formula	symmetry	theory	remark	result	observed
MgAg₄Zn₂Ga	P4/mmm	MACE-MPA-0 (machine-learned potential)	doubtful: it relaxed to a cell whose proportions differ from the given one's by over 8%	average volume per atom 16.9 Å³ per atom	-
MgCdRh₂N₂	P4/mmm	HSE12s	-	compression modulus 151 GPa	-
CdNbPt₂	P4/mmm	optB88-vdW	doubtful	⟨vF⟩ 5.934 10⁵ m/s	-
fluorite-type PtIn₂	-	r2SCAN+SOC	-	average volume per atom 21.8 Å³ per atom	volume = 21.37 Å³/atom (diffraction)